First-principles data

rev-vdW-DF2 gives Ag2CuSn(010) [P21/m, #11] (9.1 Å thick) (remark: doubtful: it includes the strain energy of another functional's geometry) a surface formation energy of 0.72 J/m2. HSE06 hybrid DFT predicts that K2MgCrF6 [I4/mmm, #139] has a maximum atom-resolved spin moment of 3.729 μ_B. SCAN predicts that a neutral Zr vacancy (next to 8 As and 1 Se) in Zr2As3Se [P4mm, #99] (vs. pure elements, 24 atoms/cell) (remark: doubtful: it includes the strain energy of another functional's geometry) has a ΔE_f of 4.62 eV. DFT-LDA predicts that YTaBr8 [P2, #3] (remark: doubtful) has a direction-averaged hole mass m_h (harmonic mean) of 1.116 m_0. DFT-LDA predicts that the (001) surface of YInN2 [I41/amd] (7.0 Å film) (remark: doubtful: the k-points may have missed a band edge, or a crossing of bands) has a vacuum work function of 4.24 eV. PBE+D3(BJ) gives HP3-SiS2(110) (12.0 Å thick) (remark: doubtful: it includes the strain energy of another functional's geometry) a surface formation energy of 0.75 J/m2. DFT-LDA gives MoO3 [Pm-3m, #221] an electronic DOS in a window of about ±0.4 eV centered on the Fermi energy of 0.209 states/eV per atom. DFT (PBEsol) gives Rb3Au3Sb2 [R-3m, #166] an enthalpy of formation of -0.41 eV per atom. DFT-LDA gives Hg substituting for Al (site 4 of 6) in GaAl6N7 [R3m] (5.56% Hg) (remark: doubtful: the moment doesn't fit the electron count, so bands are partly filled on this k-mesh) a total magnetic moment per cell of 0.797 μ_B and a maximum atom-resolved spin moment of 0.181 μ_B. In experiments on In0.6Al0.4P (alloy, P63mc), the band gap is 2.23 eV (nanostructure, 300 K, photoluminescence). PBE+D3 gives neutral In on the Al site in ordered In0.6Al0.4P [Imm2, #44] (supercell size: 30 atoms) a theoretical maximum bandgap in the neighbourhood of the Fermi energy of 1.303 eV and a theoretical energy gap between occupied and unoccupied states of 1.303 eV. DFT (PBEsol) gives Sn3Ge3SeS2Te3(010) [Cm, #8] (12.4 Å thick) a surface formation energy of 0.30 J/m2. DFT (PBEsol) predicts that a Ge substitutional on In in a sheet of BiInS3 (1 out of 7) (remark: doubtful) has an ionization potential of 5.55 eV. PBE+D3(BJ) gives a N substitutional on O (site 2 of 3) in CrO3 [Ama2, #40] (1 out of 24) a total magnetic moment per cell of 1.003 μ_B. PBE+D3(BJ) gives ordered InP0.6Sb0.4(11-20) [R3m, #160] (6.5 Å thick) an ionization potential of 4.95 eV. DFT-LDA predicts that a neutral Si-on-Ge antisite (site 1 of 3) in Ge3Si3N8 [Pm] (28-atom cell) has a mean outward displacement of first-shell atoms from the defect site of -0.072 angstrom and a greatest distance moved by any host atom of 0.080 angstrom. As measured, NiSi2 (Fm-3m) has a volume of 13.17 Å³/atom (diffraction). DFT-LDA gives fluorite-type NiSi2 a mean atomic volume of 12.8 Å3/atom.